DFT results

PET-OMAD-S (machine-learned potential) gives orthorhombic B₄HfSc (space group Pmmm, No. 47) a V/N of 9.8 Å³ per atom.
In the lab, PdO (P42/mmc) at ambient pressure shows a volume of 12.23 Å³/atom (diffraction). PET-OMAD-S (machine-learned potential) predicts that palladinite (palladous oxide) (15 GPa) has a V/N of 11.3 Å³ per atom.
LDA predicts that rhombohedral sodium indate (NaInO₂) (space group R3̄m, No. 166) has a V/N of 11.9 Å³ per atom.
Experiment gives GeO2 (P42/mnm) a volume of 9.22 Å³/atom (diffraction). MACE-MPA-0 (machine-learned potential) gives rutile germanium(IV) oxide (space group P4₂/mnm, No. 136) a V/N of 9.7 Å³ per atom.
As measured, unstrained TaN (P-6m2) has a volume of 10.78 Å³/atom (diffraction). LDA predicts that theta-TaN (space group P-6m2) (+1.5% uniaxial strain along [0001]) has a V/N of 10.5 Å³ per atom.
PBEsol predicts that cubic BeTe₄Zn₃ (space group P4̄3m, No. 215) has a V/N of 26.4 Å³ per atom.
When IrSi (Pnma) is measured, the volume is 13.99 Å³/atom (diffraction). PBEsol predicts that MnP-type IrSi (space group Pnma) has a V/N of 14.0 Å³ per atom.
PBEsol gives tetragonal Cd₃V (space group I4/mmm, No. 139) a V/N of 19.1 Å³ per atom.
Experiment gives Nb3Sn (Pm-3n) a volume of 18.42 Å³/atom (diffraction). PBEsol gives A15 Nb3Sn (space group Pm-3n) a V/N of 18.2 Å³ per atom.
PBEsol gives antiperovskite CCdNi₃ (space group Pm3̄m, No. 221) a V/N of 11.0 Å³ per atom.
Experiment gives Sn (I4/mmm) a volume of 29.51 Å³/atom (diffraction). RPBE gives bct elemental tin (space group I4/mmm, No. 139) a V/N of 29.6 Å³ per atom.
r2SCAN gives trigonal AsInNSb (space group P3m1, No. 156) a V/N of 22.6 Å³ per atom.
LDA gives MoPt2-type Pt₂W a V/N of 14.6 Å³ per atom.
In experiments on Cd (P63/mmc), the volume is 21.59 Å³/atom (diffraction). PBEsol predicts that hcp elemental cadmium has a V/N of 20.8 Å³ per atom.
LDA gives rhombohedral AlBP₂ (space group R3m, No. 160) (-1% [112̄0] uniaxial strain) a V/N of 15.6 Å³ per atom.
In experiments on unstrained Be2C (Fm-3m), the volume is 6.77 Å³/atom (diffraction). PBE predicts that cubic diberyllium carbide (Be₂C) (space group Fm3̄m, No. 225) (under biaxial strain of -0.8% in the (001) plane) has a V/N of 6.7 Å³ per atom.
LDA predicts that tetragonal Co₂Si₂Y (space group I4/mmm, No. 139) has a V/N of 13.8 Å³ per atom.
In the lab, unstrained C (Fd-3m) shows a volume of 5.67 Å³/atom (323 K, diffraction). PBEsol predicts that cubic carbon (C) (space group Fd3̄m, No. 227) (under biaxial strain of -0.8% in the (001) plane) has a V/N of 5.5 Å³ per atom.
Experimentally, unstrained ZnTe (P63mc) has a volume of 27.59 Å³/atom (diffraction). Stillinger-Weber (force field) gives wurtzite ZnTe (space group P63mc) (-2.4% biaxial strain in the (0001) plane) a V/N of 27.6 Å³ per atom.
PET-OMAD-S (machine-learned potential) predicts that tetragonal BaSi₂Zn₂ (space group I4/mmm, No. 139) has a V/N of 19.8 Å³ per atom.
PBEsol gives cubic Laves phase Rh₂Sr a V/N of 18.5 Å³ per atom.
PBEsol gives tetragonal zirconium(II) fluoride (ZrF₂) (space group I4/mmm, No. 139) a V/N of 12.4 Å³ per atom.
PET-OMAD-S (machine-learned potential) predicts that chalcopyrite lithium gallium ditelluride has a V/N of 29.3 Å³ per atom.
SevenNet-0 (machine-learned potential) predicts that rhombohedral AlBN₂ (space group R3m, No. 160) (under biaxial strain of +1.6% in the (0001) plane) has a V/N of 8.4 Å³ per atom.
In experiments on unstrained AgInO2 (R-3m), the volume is 14.63 Å³/atom (diffraction). PBE predicts that delafossite AgInO2 (space group R-3m) (+4.5% biaxial strain in the (0001) plane) has a V/N of 16.4 Å³ per atom.
PBE gives trigonal Pb₃STe₂ (space group P3̄m1, No. 164) a V/N of 32.3 Å³ per atom.
PBEsol predicts that orthorhombic InN₄Sc₂Y (space group Cmmm, No. 65) has a V/N of 12.4 Å³ per atom.
Experiment gives TiB2 (P6/mmm) a volume of 8.59 Å³/atom (diffraction). PET-OMAD-S (machine-learned potential) predicts that AlB2-type titanium diboride (space group P6/mmm, No. 191) has a V/N of 8.4 Å³ per atom.
Experiment gives TaC (Fm-3m) a volume of 11.04 Å³/atom (diffraction). SCAN predicts that rock-salt tantalum(IV) carbide (space group Fm3̄m, No. 225) has a V/N of 11.0 Å³ per atom.
PBEsol predicts that HfTi2CN2 (space group P-3m1) has a V/N of 10.3 Å³ per atom.
Measurements on Cu3Pd (Pm-3m) find a volume of 12.56 Å³/atom (diffraction). PBEsol gives L12 Cu₃Pd (space group Pm3̄m, No. 221) a V/N of 12.2 Å³ per atom.
Experimentally, LaH2 (Fm-3m) has a volume of 15.00 Å³/atom (diffraction). PET-OMAD-S (machine-learned potential) gives cubic lanthanum dihydride a V/N of 14.6 Å³ per atom.